{"formula": "NaMgGeSe3", "sg": "C2/m", "xc": "derived from HSE06, and from the study of doping limits (r²SCAN+rVV10, against HSE06's band edges)", "Fermi energy range ΔEF between the two doping limits [eV]": 0.53}
{"formula": "HfV2O6", "sg": "C2/m", "xc": "HSE", "volume [Å³ per atom]": 14}
{"formula": "Al2Si2O7", "sg": "P21/c", "xc": "HSE", "calculated minimum direct energy gap [eV]": 7.12}
{"formula": "Be2CdMgS4", "sg": "P2221", "xc": "r²SCAN", "formation energy from the elements [eV atom⁻¹]": -1.2}
{"formula": "NdGaO3", "sg": "Pnma", "case": "no spin", "xc": "r²SCAN", "volume [Å³ per atom]": 12, "expt.": "NdGaO3 (Pnma): volume = 11.44 Å³/atom (diffraction)"}
{"formula": "Rb3NaTe2O6", "sg": "P-3", "xc": "r²SCAN+rVV10", "volume [Å³ per atom]": 19}
{"formula": "mercury sulfide", "sg": "Pm-3n", "xc": "r²SCAN", "formation energy from the elements [eV atom⁻¹]": -0.1, "expt.": "HgS (phase not stated): formation enthalpy = -58.2 kJ/mol (298 K)"}
{"formula": "Sc3TiRh4SbTe3", "sg": "P-43m", "xc": "r²SCAN+rVV10", "density [g/cm^3]": 7.60, "energy relative to competing phases [meV atom⁻¹]": 10, "E_coh [eV atom⁻¹]": 5.39}
{"formula": "SnHfSe4", "sg": "Pmc21", "xc": "HSE", "calculated minimum direct energy gap [eV]": 0.92}
{"formula": "Ta4TiN5", "sg": "R-3m", "xc": "r²SCAN", "modulus of rigidity [GPa]": 245, "E [GPa]": 596}
{"formula": "HgMg3O2F4", "sg": "Ibca", "xc": "HSE", "magnetic moment [μB per atom]": 0.0}
{"formula": "Al3Fe5B2", "sg": "P4/mbm", "xc": "r²SCAN", "density [g/cm^3]": 5.90, "energy relative to competing phases [meV atom⁻¹]": 114, "E_coh [eV atom⁻¹]": 4.81, "total density of states (TDOS) at EF [per eV per atom]": 0.43}
{"formula": "Nb6ScMgLiO11", "sg": "P3m1", "xc": "r²SCAN", "modulus of rigidity [GPa]": 90, "E [GPa]": 231}
{"formula": "AlCd2LiTe4", "sg": "I-4", "xc": "HSE", "calculated VBM–CBM gap [eV]": 2.3}
{"formula": "Zr6Os4Hg3", "sg": "I4/mmm", "xc": "r²SCAN", "modulus of rigidity [GPa]": 55, "E [GPa]": 145}
{"formula": "chalcopyrite silver indium selenide", "sg": "I-42d", "xc": "r²SCANh", "calculated VBM–CBM gap [eV]": 1.0, "expt.": "band gap = 1.24 eV (chalcopyrite, 300 K)"}
{"formula": "AlCo5Ti2", "sg": "I41/amd", "xc": "r²SCAN", "formation energy from the elements [eV atom⁻¹]": -0.4}
{"formula": "CuV24B35", "sg": "Amm2", "case": "no spin", "xc": "r²SCAN", "volume [Å³ per atom]": 8}
{"formula": "AlSi2C2N", "sg": "Cmc21", "xc": "DD-RSH-CAM", "calculated DD-RSH-CAM minimum direct gap minus fundamental gap [eV]": 0.00}
{"formula": "CoTiSi", "sg": "Pnma", "xc": "r²SCAN", "maximum local magnetic moment [Bohr magnetons]": 0.67, "μ0M [T]": 0.25, "modulus of the electron spin polarization P(EF) [%]": 16, "energy of the lowest non-ferromagnetic order relative to the ferromagnetic state [meV per magnetic atom]": 14}
{"formula": "Co3Ni4", "sg": "I4/mmm", "xc": "r²SCAN", "formation energy from the elements [eV atom⁻¹]": 0.0}
{"formula": "yttrium hexaboride", "sg": "Pm-3m", "xc": "r²SCAN", "volume [Å³ per atom]": 10}
{"formula": "magnesium selenide", "sg": "Cmc21", "xc": "r²SCAN", "bulk modulus B0 [GPa]": 50, "expt.": "MgSe (Fm-3m): bulk modulus = 62.8 GPa (powder, energy-dispersive X-ray diffraction under pressure)"}
{"formula": "Na4Pt4Al5", "sg": "I4/mmm", "xc": "r²SCAN", "density [g/cm^3]": 5.64, "energy relative to competing phases [meV atom⁻¹]": 473, "E_coh [eV atom⁻¹]": 3.76, "total density of states (TDOS) at EF [per eV per atom]": 0.31}